Within r2SCAN, a neutral Nb vacancy (VNb) in LuNbO₈Si₂ (space group I4̄) (48-atom cell) is found to have a calculated widest band gap in the vicinity of the Fermi level of 1.807 eV and a calculated occupied-unoccupied gap of 0.000 eV.
Within HSE06, a sheet of BiGaSb₂Se₆ (space group Cm) (2 layers) is found to have a calculated direct band gap of 1.169 eV.
Within r2SCAN, NaInP (space group C2/m) is found to have a calculated widest band gap in the vicinity of the Fermi level of 0.778 eV and a calculated occupied-unoccupied gap of 0.778 eV.
rutile titanium(IV) oxide was studied in PBEsol, where its average volume per atom equals 10 Å³ per atom. Measurements on it find a volume of 10.39 Å³/atom (300 K, diffraction).
YAlC (space group Cmcm) was studied in r2SCAN, where its lattice constant a equals 3.405 Å, its lattice constant b equals 11.44 Å, its unit cell dimension c equals 5.048 Å, its ρ equals 4.322 g/cc, its mean NN distance equals 2.193 Å and its shortest interatomic distance equals 2.060 Å.
Within MACE-MPA-0 (machine-learned potential), Co₂Ti (space group Pnma) is found to have a formation energy of -0.3 eV/atom.
CoNiPdPt (space group I4̄m2) was studied in PET-OMat-S (machine-learned potential), where its lowest zone-center optical phonon frequency (negative if imaginary) equals 113.9 cm-1.
Within HSE06, Cs₂PtSSe (space group Imm2) is found to have a calculated widest band gap in the vicinity of the Fermi level of 2.190 eV and a calculated occupied-unoccupied gap of 2.190 eV.
A neutral Zr vacancy (VZr) in CuPSiZr (space group P4/nmm) (32-atom cell) was studied in PBEsol, where its DOS within ~0.4 eV of E_F equals 0.274 states/eV per atom.
A Cd-for-Si substitution (CdSi) in dihafnium silicide (space group I4/mcm) (12.5% Cd) was studied in rev-vdW-DF2, where its DOS within ~0.4 eV of E_F equals 0.561 states/eV per atom.
A (110) slab of Br₄Cl₂IrK₂ (space group C2/m) (11.5 Å film) was studied in HSE06 (remark: doubtful), where its calculated bandgap energy equals 1.1 eV.
Within mBEEF, a (112̄0) slab of Cl₂KTl (space group R3m) (4.3 Å film) is found to have an E_vac − E_CBM of 1.7 eV.
Within r2SCAN, a neutral N vacancy (VN) (next to 1 In and 5 Sc) in InN₆Sc₄Y (space group Pm) (24-atom cell, from the pure elements) is found to have a formation enthalpy of 3.4 eV.
Within r2SCAN, a neutral Ir vacancy (VIr) in GeHfIr (space group P6₃mc) (36-atom cell) is found to have a DOS within ~0.4 eV of E_F of 0.501 states/eV per atom.
Within r2SCAN-L, Se₂Te₂TiZr (space group P3m1) is found to have a DOS within ~0.4 eV of E_F of 0.383 states/eV per atom.
A neutral native Ca interstitial (Caᵢ) in Ba₃Ca (space group Fm3̄m) (32-atom cell) was studied in HISS, where its DOS within ~0.4 eV of E_F equals 1.233 states/eV per atom.
Within r2SCAN+SOC, Hf4TaN4 (space group I4/m) is found to have an average volume per atom of 12 Å³ per atom.
Mo₄NiTa₅ (space group P4/mmm) was studied in vdW-DF-cx (remark: doubtful: it includes the strain energy of another functional's geometry), where its formation energy equals -0.2 eV/atom.
Within PBEsol, a neutral Ga-on-Cu antisite (GaCu) in chalcopyrite CGSe (space group I4̄2d) (32-atom cell) is found to have a mean outward relaxation of the nearest neighbours around the defect of 0.123 Å and a largest displacement magnitude among host-lattice atoms of 0.125 Å.
A neutral Hf-on-Zn antisite (HfZn) in Hf₄N₂Zn (space group P2₁/m) (28-atom cell) was studied in HSE06, where its DOS within ~0.4 eV of E_F equals 0.300 states/eV per atom.
A neutral Pt-on-Ga antisite (site 2 of 2) in MgPt12Ga3 (space group P4/mmm) (32-atom cell) was studied in r2SCAN, where its DOS within ~0.4 eV of E_F equals 0.736 states/eV per atom.
Within r2SCAN, a neutral H vacancy in Rb2ZnAsH (space group P21/m) (30-atom cell) is found to have a cell spin magnetic moment of 1 Bohr magnetons and a largest on-site spin moment of 0.083 Bohr magnetons.
CaGeZn (space group P6₃/mmc) was studied in PBEsol, where its DOS within ~0.2 eV of E_F equals 0.206 states/eV per atom.
Ca₂Cs₂PSb (space group P4mm) was studied in HSE06, where its calculated bandgap energy equals 2.2 eV.
A Si-for-Ge substitution (SiGe) in Ba₄GeI₂Te (space group P2/m) (1 in 4) was studied in r2SCANh, where its calculated widest band gap in the vicinity of the Fermi level equals 0.550 eV and its calculated occupied-unoccupied gap equals 0.550 eV.
N₂WZn (space group P6₃mc) was studied in MACE-MPA-0 (machine-learned potential), where its shear modulus (VRH average) equals 81.16 GPa, its Young's modulus (Voigt–Reuss–Hill average) equals 218.8 GPa, its single-crystal elastic constant C11 equals 403.1 GPa, its single-crystal elastic constant C12 equals 183.7 GPa, its single-crystal elastic constant C13 equals 121.1 GPa and its single-crystal elastic constant C33 equals 496.6 GPa.
AuCu₂GaTe₄ (space group Amm2) was studied in r2SCAN, where its DOS within ~0.4 eV of E_F equals 0.429 states/eV per atom.
Within PBEsol, a neutral Nb vacancy (VNb) in CrIr₉Nb₂ (space group P4/mmm) (48-atom cell, from the pure elements) is found to have a formation enthalpy of 4.3 eV.
Al₂GaIn₃P₆ (space group Cm) was studied in PBEsol, where its calculated bandgap energy equals 1.3 eV.
A neutral Cu vacancy (VCu) in Cu₄MgPt (space group F4̄3m) (24-atom cell) was studied in HSE12, where its DOS within ~0.4 eV of E_F equals 0.247 states/eV per atom.
Within r2SCAN, a (001) slab of Au₅Pd₄ (space group Immm) (11.9 Å film) is found to have a surface energy of 1.7 J/m2.
Within PBEsol, a (110) slab of Ag₂BaSe₂SiTe₂ (space group Fmm2) (7.3 Å film) is found to have an IP of 5.0 eV.